First-principles data

r²SCAN0 gives triclinic TcSi$_{7}$O$_{16}$ (space group P1) a computed direct gap E$_{g}$^dir of 4.19 eV, a ρ of 2.48 g/cm3 and an E$_{hull}$ (compound itself excluded from the hull) of 130 meV per atom.

DFT-HSE06 predicts that trigonal Mn$_{4}$Ta$_{2}$O$_{9}$ (space group P-3c1) has a computed direct gap E$_{g}$^dir of 4.05 eV. In experiments on it, the band gap is 3.5 eV (powder, UV-vis diffuse reflectance).

DFT-HSE06 gives gamma-Ti$_{3}$O$_{5}$ a computed direct gap E$_{g}$^dir of 0.81 eV. In experiments on Ti3O5 (C2/m), the band gap is 0.3 eV (single crystal, 295 K, onset of optical conductivity from polarized reflectivity).

DFT-HSE06 predicts that Ge(TeO3)2 (space group P21/c) has a computed direct gap E$_{g}$^dir of 5.47 eV and a computed E$_{g}$^SOC of 5.32 eV.

DFT-HSE06 predicts that beta-Ga$_{2}$O$_{3}$ (space group C2/m) has a computed direct gap E$_{g}$^dir of 4.20 eV. Measurements on it find a smallest direct gap of 4.76 eV (β, monoclinic).

DFT-HSE06 predicts that tetragonal ordered MgSn$_{0.5}$Ge$_{0.5}$P$_{2}$ (space group I-4) has a computed direct gap E$_{g}$^dir of 2.27 eV and a computed E$_{g}$^SOC of 2.26 eV.

DFT-HSE06 gives Ca3Si2O7 (space group Ima2) a computed direct gap E$_{g}$^dir of 6.48 eV.

DFT-HSE06 gives chalcopyrite CuGaSe$_{2}$ a computed direct gap E$_{g}$^dir of 1.39 eV and a computed E$_{g}$^SOC of 1.33 eV. Measurements on it find a band gap of 1.67 eV (chalcopyrite) and a band gap of 1.67 eV (chalcopyrite, direct).

DFT-HSE06 predicts that cubic AgAlCr$_{4}$Se$_{8}$ (space group F-43m) has a computed direct gap E$_{g}$^dir of 1.41 eV.

DFT-HSE06 gives orthorhombic Sm$_{2}$Se$_{2}$S (space group Pnma) (remark: 4f levels left out) a computed direct gap E$_{g}$^dir of 1.07 eV and a computed E$_{g}$^SOC of 1.02 eV.

DFT-HSE06 gives ZnBeTe2 (space group I-42d) a computed direct gap E$_{g}$^dir of 2.83 eV and a computed E$_{g}$^SOC of 2.47 eV.

DFT-HSE06 predicts that CsPO3 (space group P21/c) has a computed direct gap E$_{g}$^dir of 7.32 eV and a computed E$_{g}$^SOC of 7.30 eV.

DFT-HSE06 predicts that cubic CsAgTeS$_{3}$ (space group P2$_{1}$3) has a computed direct gap E$_{g}$^dir of 3.13 eV and a computed E$_{g}$^SOC of 3.01 eV. In the lab, CsAgTeS3 (β-KAgTeS3 type) shows a band gap of 2.4 eV.

DFT-HSE06 predicts that rhombohedral Ag$_{3}$AsSe$_{3}$ (space group R3c) has a computed direct gap E$_{g}$^dir of 1.89 eV and a computed E$_{g}$^SOC of 1.46 eV.

DFT-HSE06 gives monoclinic Lu$_{2}$ZrO$_{5}$ (space group C2/c) a computed direct gap E$_{g}$^dir of 5.96 eV and a computed E$_{g}$^SOC of 5.86 eV.

DFT-HSE06 gives trigonal Cd$_{3}$Te$_{2}$S (space group P3m1) a computed direct gap E$_{g}$^dir of 0.99 eV and a computed E$_{g}$^SOC of 0.69 eV.

DFT-HSE06 gives tetragonal AgHg$_{2}$InTe$_{4}$ (space group I-42m) a computed direct gap E$_{g}$^dir of 0.47 eV and a computed E$_{g}$^SOC of 0.19 eV.

DFT-HSE06 gives tetragonal MgAl$_{2}$Te$_{4}$ (space group I-4) a computed direct gap E$_{g}$^dir of 2.98 eV.

DFT-HSE06 gives Ca2NdNbO6 (space group Pc) (remark: 4f levels left out) a computed direct gap E$_{g}$^dir of 5.48 eV and a computed E$_{g}$^SOC of 5.33 eV.

DFT-HSE06 gives rhombohedral ZnIn$_{2}$SnO$_{6}$ (space group R3) a computed direct gap E$_{g}$^dir of 3.05 eV and a computed E$_{g}$^SOC of 3.02 eV.

DFT-HSE06 gives Li4CdO3 (space group R-3m) a computed direct gap E$_{g}$^dir of 4.22 eV and a computed E$_{g}$^SOC of 4.13 eV.

DFT-HSE06 predicts that Ca7TaSi4O17F (space group Pc) has a computed direct gap E$_{g}$^dir of 6.36 eV.

DFT-HSE06 gives rhombohedral RbYTe$_{2}$ (space group R-3m) a computed direct gap E$_{g}$^dir of 2.98 eV.

DFT-HSE06 predicts that SnHgAg2Te3S (space group Cm) has a computed direct gap E$_{g}$^dir of 0.57 eV and a computed E$_{g}$^SOC of 0.41 eV.

DFT-HSE06 predicts that Ca4GeSiO8 (space group F-43m) has a computed direct gap E$_{g}$^dir of 4.32 eV, a ρ of 3.68 g/cm3 and an E$_{hull}$ (compound itself excluded from the hull) of 212 meV per atom.

DFT-HSE06 gives tetragonal BeCdGe$_{2}$P$_{4}$ (space group I-4) a computed direct gap E$_{g}$^dir of 2.01 eV.

DFT-HSE06 predicts that SrGa2O(BO3)2 (space group R-3c) has a computed direct gap E$_{g}$^dir of 5.75 eV.

DFT-HSE06 gives cubic Zn$_{4}$P$_{6}$ON$_{12}$ (space group I-43m) a computed direct gap E$_{g}$^dir of 4.73 eV.

DFT-HSE06 gives LaAsO4 (space group I41/a) a computed direct gap E$_{g}$^dir of 6.28 eV.

DFT-HSE06 gives RbCuHfTe3 (space group Cmcm) a computed direct gap E$_{g}$^dir of 0.32 eV.

DFT-HSE06 gives K2In2Sb3 (space group P21/c) a computed direct gap E$_{g}$^dir of 1.50 eV.

DFT-HSE06 gives monoclinic BiInTa$_{2}$O$_{8}$ (space group P2/c) a computed direct gap E$_{g}$^dir of 4.74 eV and a computed E$_{g}$^SOC of 4.12 eV.